Computed values

According to r2SCAN+rVV10, Sb2OSeTe in R3m (remark: doubtful: the gap is so narrow that the bands may be crossed or inverted) has a calculated smallest direct gap of 0.839 eV.
According to LDA (VWN), tin monoselenide in Cmcm (uniaxial [100] strain of -1.5%) has a calculated smallest direct gap of 0.396 eV. Experiment gives unstrained SnSe (orthorhombic layered, Pnma) a smallest direct gap of 1.06 eV (single crystal, 300 K, spectroscopic ellipsometry).
According to rSCAN, antifluorite magnesium silicide has a calculated smallest direct gap of 2.333 eV. Experiment gives it a smallest direct gap of 2.17 eV.
At the HSE06@PBE level, hexagonal GST (+2.4% shear, axes [0001] and [1-100]) shows a calculated smallest direct gap of 0.498 eV. Measurements on unstrained Ge2Sb2Te5 (hexagonal, P-3m1) find an optical gap of 0.5 eV.
According to GW (G₀W₀@PBEsol), A-lanthana ((0001) biaxial strain, ε = +2.25%) has a calculated smallest direct gap of 5.446 eV. Measurements on La2O3 (C-form, Ia-3) find an optical gap of 5.6 eV (film, onset of strong absorption, UV absorption edge).
At the optB88-vdW level, ordered SnS1.5Se0.5 in P3m1 ((0001) biaxial strain, ε = +2%) shows a calculated smallest direct gap of 0.827 eV.
According to HSE06@PBE, PbSnHf2O6 in P4/mmm (at 6 GPa) has a calculated smallest direct gap of 3.036 eV.
According to HSE06@PBE, ordered MgSn0.5Si0.5N2 in C2 (P = 16 GPa) has a calculated smallest direct gap of 4.085 eV.
At the HSEsol level, ordered Mg0.5Cd0.25Zn0.25O in P4/mmm shows a calculated smallest direct gap of 3.896 eV.
According to HSE06@PBE, W2MoO9 in Cmmm ((010) biaxial strain, ε = +1%) has a calculated smallest direct gap of 2.531 eV.
At the PBE0@PBE level, HfGeSi2O8 in Pm ((010) in-plane biaxial strain of +3%, no out-of-plane cell relaxation) shows a calculated smallest direct gap of 4.384 eV.
At the TPSS level, an atomically thin sheet of BiSbSTe2 shows a calculated smallest direct gap of 1.100 eV.